Simulation summary

crystal & symmetry & method & atomic volume [A^3/atom] & observed \\
\hline
alpha-tellurium dioxide & - & revTPSS & 14.8 & volume 14.66 Å³/atom (diffraction) \\
rock-salt lead selenide & Fm-3m & PBE0 & 29.3 & volume 28.45 Å³/atom (120 K, diffraction) \\